Simulation summary

orthorhombic Co2FeAl [Cmmm, orthorhombic], Cmmm order with 67% unlike pairs by MS2 (remark: doubtful: it includes the strain energy of another functional's geometry) => formation energy from the elements -0.46 eV atom⁻¹ [lab value: Co2FeAl (alloy, Pm-3m): formation enthalpy = -90 kJ/mol (298 K, high-temperature direct synthesis calorimetry)]
orthorhombic ruthenium diboride (RuB2) [Pmmn, orthorhombic], +2% uniaxial strain along [001] by r²SCAN => a-axis length 2.861 Å, b-axis lattice constant 4.623 Å, lattice parameter c 4.117 Å, crystal density 7.484 g/cm^3, average nearest-neighbour interatomic distance 1.930 Å, min. Ru–1NN distance 2.179 Å [lab value: RuB2 (orthorhombic, Pmmn): a = 4.646, b = 2.866, c = 4.046 Å (powder XRD, on the paper's own axes); unstrained RuB2 (Pmmn): density = 7.567 g/cm³ (X-ray)]
Si4CSn3 [Pm], at 2 GPa by r2SCAN+rVV10 => mean atomic volume 21.3 Å3/atom
monoclinic ordered Ge0.75Si0.25 [C2/m, monoclinic], +1% uniaxial strain along [001] by r²SCAN => calculated band gap 0.53 eV
monoclinic Cd3Hg3SeTe5 [Cm, monoclinic], +1% uniaxial strain along [100] by PBEsol => strain energy per atom 0.356 meV/atom, uniaxial stress (tension positive) 0.385 GPa
trigonal Sn3SeTe2 [P-3m1, trigonal], -2.25% biaxial strain in the (0001) plane by PBE => mean atomic volume 30.7 Å3/atom
trigonal ordered In0.5Ga0.5S0.125Se0.875 [P3m1, trigonal], at 4 GPa by LDA => directionally averaged hole effective mass (harmonic mean) 0.161 m0
tetragonal ordered Ba0.5Sr0.5ZrO3 [P4/mmm, tetragonal] by PBEsol (remark: doubtful) => directionally averaged hole effective mass (harmonic mean) 1.213 m0
InSb [P63mc], on the lattice of GaSb by BLYP => elastic constant C44 13.06 GPa, VRH Poisson's ratio 0.393, v_L (polycrystal) 3.826 km/s, aggregate shear-wave velocity V_S 1.609 km/s, Debye temperature (elastic) 170.3 K [lab value: unstrained InSb (F-43m): Poisson's ratio = 0.298 (isotropic average of measured elastic constants), longitudinal speed of sound = 3.66 km/s (298 K), transverse speed of sound = 1.91 km/s (293 K); unstrained InSb (zincblende, F-43m): Debye temperature = 202.5 K (from elastic constants, referred to 0 K)]
trigonal MoSi4C5 [P3m1, trigonal], +1.5% uniaxial strain along [0001] by PBEsol => a-axis length 3.080 Å, lattice parameter c 13.29 Å, crystal density 4.081 g/cm^3, average nearest-neighbour interatomic distance 1.902 Å, min. Mo–1NN distance 2.015 Å, distance from Mo to its farthest first-shell neighbor 2.123 Å
rock-salt scandium monosulphide [Fm-3m, cubic] by LDA => elastic constant C44 39.15 GPa, VRH Poisson's ratio 0.273, v_L (polycrystal) 7.402 km/s, aggregate shear-wave velocity V_S 4.136 km/s, Debye temperature (elastic) 538.2 K
Nb2Se5 [Pmm2] by PBEsol => electronic DOS in a window of about ±0.4 eV centered on the Fermi energy 0.482 states/eV per atom
tetragonal CaSnHf2O6 [P4/mmm, tetragonal] by PBE => calculated band gap 2.81 eV
orthorhombic Pb2ZrSnO6 [Pmm2, orthorhombic] by PBE => mean atomic volume 14.6 Å3/atom
trigonal YLuO3 [P3m1, trigonal], +1% biaxial strain in the (11-20) plane by PBE => mean atomic volume 13.4 Å3/atom
orthorhombic Pb3HfTi2O9 [Cmmm, orthorhombic] by PBE (remark: doubtful: it includes the strain energy of another functional's geometry) => formation energy from the elements -2.36 eV atom⁻¹